Calculated properties

Compound; Space group; Case; lab value; Functional; Result
tetragonal LiMnZnAs₂; I4̄; -; -; r²SCAN; E_f -0.4 eV atom⁻¹
trigonal Li₂BeF₄; P3̄m1; start: r²SCAN; -; G0W0@r²SCAN; "min. Eg^dir (G0W0, r2SCAN start) 14.02 eV; difference between the direct and fundamental band gaps (G0W0 from r2SCAN) 0.00 eV"
monoclinic CaMgMnN₂; P2₁/m; -; -; r²SCAN; "largest atomic magnetic moment 3.60 μ_B; saturation magnetic polarisation Js 0.00 T; energy change from FM to the most stable non-FM ordering -437 meV per magnetic atom"
GeV2O6; Pnnm; -; -; r²SCAN; atomic volume 10 Å^3/atom
Yb3AsN; Pm-3m; -; -; r²SCAN; atomic volume 20 Å^3/atom
tetragonal K₂CrCl₄F; P4/mmm; -; -; r²SCAN+U; "largest atomic magnetic moment 2.47 μ_B; saturation magnetic polarisation Js 0.00 T; energy change from FM to the most stable non-FM ordering -13.3 meV per magnetic atom"
cubic BAs; -; start: r²SCAN; band gap = 1.82 eV (cubic (zinc blende), single crystal, 300 K, UV-visible absorption); GW (G0W0@r²SCAN); calculated band-gap energy 2.1 eV
tetragonal ZnIn₂Te₄; I4̄; -; smallest direct gap = 1.87 eV (reflectivity); HSE; calculated Eg^dir 1.73 eV
hexagonal ScSiB; P6₃/mmc; no spin; -; r²SCAN; atomic volume 13 Å^3/atom
rhombohedral MnReF₆; R3̄; -; -; r²SCAN+U; ρ 5.31 g/cm3
monoclinic In₂Te₃; P2₁; -; In2Te3 (F-43m): density = 5.798 g/cm³ (X-ray), cohesive energy = 2.72 eV per atom (heats of formation); r²SCAN+rVV10; "ρ 5.36 g/cm3; energy of cohesion 2.87 eV atom⁻¹"
orthorhombic TaCoSi; Pnma; no spin; -; r²SCAN; "ρ 11.38 g/cm3; energy of cohesion 6.46 eV atom⁻¹; DOS at the Fermi level 0.217 per eV per atom"
chalcopyrite CuBS₂; -; -; -; r²SCAN+rVV10; E_f -0.5 eV atom⁻¹
tetragonal BeHF; I4̄m2; -; -; HSE; calculated band-gap energy 7.8 eV
orthorhombic BiVO₄; Amm2; -; BiVO4 (pucherite, Pbcn): density = 6.57 g/cm³; GGA-PBE; "ρ 3.57 g/cm3; energy of cohesion 5.28 eV atom⁻¹"
cubic HoPt₃; Pm3̄m; -; -; GGA-PBE; "shear modulus 75 GPa; Young's modulus 196 GPa"
cubic LiMgP₇; P2₁3; -; -; r²SCANh; atomic volume 21 Å^3/atom
orthorhombic NaFeF₄; Cmmm; -; -; r²SCAN+U; magnetic moment 0.0 Bohr magnetons per atom
trigonal Cs₂BaVI₆; P31c; -; -; GGA-PBE; "ρ 3.92 g/cm3; signed distance to the hull of all other phases (positive above) 47 meV/atom; energy of cohesion 2.94 eV atom⁻¹"
orthorhombic YPt₄Al; Cmmm; -; -; r²SCAN; magnetic moment 0.0 Bohr magnetons per atom
monoclinic GaCrCl₃; Cc; -; -; r²SCAN+U; E_f -1.1 eV atom⁻¹
tetragonal Ba₂ZrReO₆; I4/mcm; -; -; r²SCAN; "largest atomic magnetic moment 1.25 μ_B; saturation magnetic polarisation Js 0.00 T; energy change from FM to the most stable non-FM ordering -396 meV per magnetic atom"
tetragonal Rb₂AuSn; P4̄m2; -; -; r²SCAN; atomic volume 40 Å^3/atom
triclinic Li₂Pd₂O₃; P1̄; -; -; r²SCAN; calculated Eg^dir 1.29 eV